Simulation summary

Q: What does CHGNet 0.3.0 (machine-learned potential) give for diamond cubic Si [Fd-3m] (at 3 GPa)?
A: The average volume per atom is 20 Å³ per atom.
When Si (Fd-3m) at ambient pressure is measured, the volume is 20.02 Å³/atom (diffraction).